First-principles data

Formula	Symmetry	Case	expt.	Theory	Remark	Result
BaMg2P2	P-3m1	(0001) biaxial strain, ε = +1.5%	-	DFT (LDA)	-	electron effective mass m* 0.38 m0
SrMgNb2O6	P4/mmm	-	-	RPBE	-	computed electronic band gap 0.00 eV
VSnSe2S2	P3m1	uniaxial strain ε = -1.5% along [1-100]	-	PBE+D3(BJ)	-	unit-cell parameter a 3.520 Å; unit-cell parameter c 11.61 Å; density 5.171 g/cm^3; ⟨dNN⟩ 2.506 Å; smallest first-neighbour distance of vanadium 2.381 Å; longest V bond length in the first coordination shell 2.566 Å
alpha-Ta2C	-	biaxially strained by +2% in the (0001) plane, cell otherwise fixed	-	DFT-PBEsol	without LO-TO splitting	highest phonon wavenumber at q = 0 (without LO–TO splitting) 633 cm⁻¹
CuCrHfSe4	P2/m	-	-	PET-OMat-S (machine-learned potential)	-	lowest ω_opt(Γ) (< 0 if imaginary) -47.74 cm⁻¹
Cd3InAlO6	R3m	-	-	SevenNet-l3i5 (machine-learned potential)	-	ΔEf -1.53 eV atom⁻¹
HfSnSe4	P2/m	-	-	PBE+D3(BJ)	-	avg. NN distance at the Hf site (6 neighbors) 2.681 Å
Ta3Cu	Pm-3m	-	-	PET-OMat-S (machine-learned potential)	-	lowest ω_opt(Γ) (< 0 if imaginary) 135.2 cm⁻¹
Sn2PbZrO6	Fm-3m	-	-	DFT-PBEsol	-	volume 14.5 Å³ per atom
In2TeS	R-3m	-	-	DFT-PBE	-	ΔEf -0.40 eV atom⁻¹
HfZr4CN4	Imm2	+0.75% shear strain between [100] and [001]	-	DFT (LDA)	-	computed electronic band gap 0.00 eV
PtPdNi2Ge4	Pm	-1% uniaxial strain along [001]	-	vdW-DF-C09	-	DOS near EF (about ±0.2 eV) 0.299 states/eV per atom
NaMgBO3	C2/c	-	-	DFT (r2SCAN)	-	computed electronic band gap 4.60 eV
InAlPSb	Pmm2	at 0.5 GPa	-	DFT-PBEsol	-	longest In bond length in the first coordination shell 3.232 Å; relative volume variation -0.734 %
Mn3GeO5	P-421m	-	-	PBE+U	-	volume 12.8 Å³ per atom
RbK2Mn2F7	I4/mmm	+1.5% biaxial strain in the (001) plane	-	vdW-DF	not the ground state	electron effective mass m* 3.16 m0
CdZnGa4O8	F-43m	(110) biaxial strain, ε = -3.6%	-	DFT-PBEsol	-	computed direct band gap 1.984 eV
FeNiO2	C2/m	uniaxial strain ε = -1% along [010]	-	DFT-PBEsol	-	computed electronic band gap 0.00 eV
CuAlCr4S8	F-43m	+1.5% biaxial strain in the (001) plane, other dimensions held	-	DFT-PBE	-	lowest ω_opt(Γ) (< 0 if imaginary) 111.8 cm⁻¹
BaCaAs	I4/mmm	-	-	SCAN	-	computed electronic band gap 0.00 eV
TlAlSb2	P-4m2	+4.5% shear strain between [100] and [001]	-	DFT (LDA)	-	energy relative to the unstrained structure 5.628 meV atom⁻¹; shear stress 1.252 GPa
RuB2	Pmmn	-2.4% uniaxial strain along [100]	unstrained RuB2 (Pmmn): volume = 8.97 Å³/atom (diffraction)	DFT-PBEsol	-	volume 8.7 Å³ per atom
Gd2CuHgAl6	P4mm	-	-	PBE+U	-	volume 19.8 Å³ per atom
Sn5Ge3	P-43m	(001) biaxial strain, ε = -2.4%	-	GFN1-xTB (tight binding)	-	energy relative to the unstrained structure 7.415 meV atom⁻¹; direction-averaged in-plane stress σip (positive for tension) -1.672 GPa
MgZn2O3	Imm2	biaxially strained by +3% in the (001) plane, cell otherwise fixed	MgZn2O3 (alloy, P63mc): band gap = 3.99 eV (film, optical transmission)	DFT-PBE	-	computed direct band gap 1.311 eV
cinnabar-type HgTe	-	(0001) biaxial strain, ε = +2%	unstrained HgTe (F-43m): band gap = 0.0 eV (300 K)	GW (G0W0@PBEsol)	-	computed electronic band gap 1.29 eV
In2PAs	P3m1	-	-	DFT-PBE	doubtful: so small a gap may close between the k-points	computed electronic band gap 0.08 eV
ZrCoBi	F-43m	uniaxial strain ε = -1.5% along [001]	-	DFT-PBE	-	lowest ω_opt(Γ) (< 0 if imaginary) 169.3 cm⁻¹
Mn2SeTe	P-6m2	-	-	SCAN	-	maximum site-projected spin moment 4.154 μ_B
Ag7In3	P3m1	uniaxial strain ε = +1.6% along [0001]	-	PET-MAD-S 1.6 (machine-learned potential)	-	energy relative to the unstrained structure 0.658 meV atom⁻¹; uniaxial stress (+ tensile, − compressive) 0.680 GPa
SnSe	F-43m	-	-	SCAN	doubtful: it includes the strain energy of another functional's geometry	E − E(Pnma) 312.2 meV atom⁻¹
Sr2LaTaO6	R-3	-	-	SevenNet-l3i5 (machine-learned potential)	-	ΔEf -3.10 eV atom⁻¹